crystal; space group; system; measured; theory; remark; top zone-centre optical mode [cm⁻¹]
CoSi; Immm; [010]–[001] shear strain: +3.38%; unstrained CoSi (B20 cubic, P213): highest zone-centre phonon = 423.4 cm⁻¹ (single crystal, 40 K, inelastic neutron scattering); DFT-PBEsol; without LO-TO splitting; 523